Computed values

Formula, Space group, Theory, Remark, Result, experiment
Ru4Co25, No. 217, r2SCAN, -, largest atomic magnetic moment 2.05 μB; saturation magnetic polarisation Js 1.85 T; abs(P(EF)) 63 %; min(E_non-FM) − EFM 31 meV per magnetic atom, -
Fe7Ga, P4/mmm, r2SCAN, -, largest atomic magnetic moment 2.81 μB; saturation magnetic polarisation Js 2.20 T; abs(P(EF)) 39 %; min(E_non-FM) − EFM 87 meV per magnetic atom, -
Pd5Au2Ga, I4/mmm, r2SCAN, the magnetic order is undecided, largest atomic magnetic moment 0.13 μB; saturation magnetic polarisation Js 0.04 T; abs(P(EF)) 36 %; min(E_non-FM) − EFM 1 meV per magnetic atom, -
FeMnB, No. 46, r2SCAN, -, largest atomic magnetic moment 2.57 μB; saturation magnetic polarisation Js 1.99 T; abs(P(EF)) 6 %; min(E_non-FM) − EFM 86 meV per magnetic atom, -
YGd3O6, No. 206, r²SCAN+rVV10, -, largest atomic magnetic moment 6.85 μB; saturation magnetic polarisation Js 0.00 T; min(E_non-FM) − EFM -5 meV per magnetic atom, -
Nb5Ta2Ti5, No. 12, r2SCAN, the magnetic order is undecided, largest atomic magnetic moment 0.52 μB; saturation magnetic polarisation Js 0.00 T; abs(P(EF)) 0.00 %; min(E_non-FM) − EFM -1 meV per magnetic atom, -
WZn8P8Se7S16, No. 8, r²SCAN+D4, -, largest atomic magnetic moment 1.12 μB; saturation magnetic polarisation Js 0.00 T; min(E_non-FM) − EFM -2 meV per magnetic atom, -
Fe8Cu16SbSi7Se32, No. 5, r2SCAN, the magnetic order is undecided, largest atomic magnetic moment 3.29 μB; saturation magnetic polarisation Js 0.01 T; min(E_non-FM) − EFM -21 meV per magnetic atom, -
Pd32RhFe31, No. 139, r2SCAN, -, largest atomic magnetic moment 3.31 μB; saturation magnetic polarisation Js 1.46 T; abs(P(EF)) 56 %; min(E_non-FM) − EFM 16 meV per magnetic atom, -
CoMg4Sc2, No. 139, r2SCAN, -, largest atomic magnetic moment 1.50 μB; saturation magnetic polarisation Js 0.00 T; abs(P(EF)) 0.00 %; min(E_non-FM) − EFM -6 meV per magnetic atom, -
InRhEu, No. 62, r2SCAN, -, largest atomic magnetic moment 6.75 μB; saturation magnetic polarisation Js 1.20 T; abs(P(EF)) 42 %; min(E_non-FM) − EFM 7 meV per magnetic atom, "saturation moment per atom 2.233 μB (4 K, magnetisation at 5.5 T)"
TiFeLiO4, No. 74, r²SCAN+U, -, largest atomic magnetic moment 3.98 μB; saturation magnetic polarisation Js 0.00 T; min(E_non-FM) − EFM -15 meV per magnetic atom, "TiFeLiO4 (spinel, Fd-3m): saturation moment per atom 0.011 μB (not the sample quenched from 1000 C)"
USe2Cl2, No. 12, r²SCAN+rVV10, -, largest atomic magnetic moment 1.98 μB; saturation magnetic polarisation Js 0.00 T; min(E_non-FM) − EFM -4 meV per magnetic atom, -
GaCoFe6, No. 123, r2SCAN, -, largest atomic magnetic moment 2.85 μB; saturation magnetic polarisation Js 2.17 T; abs(P(EF)) 9 %; min(E_non-FM) − EFM 165 meV per magnetic atom, -
L10 RhTi, -, r2SCAN, the magnetic order is undecided, largest atomic magnetic moment 0.28 μB; saturation magnetic polarisation Js 0.00 T; abs(P(EF)) 0.00 %; min(E_non-FM) − EFM -2 meV per magnetic atom, -
Mn11Cu7O24, No. 1, r²SCAN+U, -, largest atomic magnetic moment 3.46 μB; saturation magnetic polarisation Js 0.96 T; abs(P(EF)) 100 %; min(E_non-FM) − EFM -13 meV per magnetic atom, -
InBi16Gd15O48, No. 146, r2SCAN, the magnetic order is undecided, largest atomic magnetic moment 6.85 μB; saturation magnetic polarisation Js 0.06 T; min(E_non-FM) − EFM -3 meV per magnetic atom, -
Cu5Na8O10, No. 8, r2SCAN, -, largest atomic magnetic moment 0.60 μB; saturation magnetic polarisation Js 0.00 T; min(E_non-FM) − EFM -9 meV per magnetic atom, -
Sn7CoHg8Ag16Se8S24, No. 8, r²SCAN+rVV10, the magnetic order is undecided, largest atomic magnetic moment 2.25 μB; saturation magnetic polarisation Js 0.02 T; abs(P(EF)) 81 %; min(E_non-FM) − EFM -1 meV per magnetic atom, -
Ru3Nb2Ta, No. 51, r2SCAN, -, largest atomic magnetic moment 0.24 μB; saturation magnetic polarisation Js 0.00 T; abs(P(EF)) 0.00 %; min(E_non-FM) − EFM -14 meV per magnetic atom, -
SnMnZnO4, No. 91, r²SCAN+U, -, largest atomic magnetic moment 4.08 μB; saturation magnetic polarisation Js 0.00 T; min(E_non-FM) − EFM -15 meV per magnetic atom, -
Sn8ZrPb7Te16, No. 12, r²SCAN+rVV10, the magnetic order is undecided, largest atomic magnetic moment 0.66 μB; saturation magnetic polarisation Js 0.00 T; abs(P(EF)) 0.00 %, -
V2NaO4, No. 59, r²SCAN+U, the magnetic order is undecided, largest atomic magnetic moment 1.37 μB; saturation magnetic polarisation Js 0.42 T; min(E_non-FM) − EFM 0.0 meV per magnetic atom, -
PtLaSr2, No. 62, r2SCAN, -, largest atomic magnetic moment 0.03 μB; saturation magnetic polarisation Js 0.02 T; abs(P(EF)) 12 %, -
tetragonal spinel cobalt manganite, -, r²SCAN+U, the magnetic order is undecided, largest atomic magnetic moment 3.33 μB; saturation magnetic polarisation Js 0.00 T; min(E_non-FM) − EFM -57 meV per magnetic atom, CoMn2O4 (spinel): saturation moment per atom 0.014 μB (4 K)
V6GaSn, Pm-3, r2SCAN, -, largest atomic magnetic moment 1.34 μB; saturation magnetic polarisation Js 0.00 T; abs(P(EF)) 0.00 %; min(E_non-FM) − EFM -39 meV per magnetic atom, -
Sn3Sr9N2, No. 164, r2SCAN, -, largest atomic magnetic moment 0.02 μB; saturation magnetic polarisation Js 0.02 T; abs(P(EF)) 25 %, -
BiGd2I2, No. 164, r²SCAN+rVV10, -, largest atomic magnetic moment 7.13 μB; saturation magnetic polarisation Js 0.00 T; abs(P(EF)) 0.00 %; min(E_non-FM) − EFM -17 meV per magnetic atom, -
TaCrPt2O8, No. 71, r²SCAN+U, -, largest atomic magnetic moment 2.42 μB; saturation magnetic polarisation Js 0.00 T; min(E_non-FM) − EFM -9 meV per magnetic atom, -
ordered Mg0.75Zn0.25Cr2F12, No. 2, r²SCAN+U+rVV10, the magnetic order is undecided, largest atomic magnetic moment 0.85 μB; saturation magnetic polarisation Js 0.13 T; min(E_non-FM) − EFM 0.0 meV per magnetic atom, -
VCu3O6, No. 36, r²SCAN+U, -, largest atomic magnetic moment 0.64 μB; saturation magnetic polarisation Js 0.00 T; min(E_non-FM) − EFM -2 meV per magnetic atom, -
NiIrIn, C2/m, r2SCAN, -, largest atomic magnetic moment 0.79 μB; saturation magnetic polarisation Js 0.15 T; abs(P(EF)) 34 %; min(E_non-FM) − EFM 10 meV per magnetic atom, -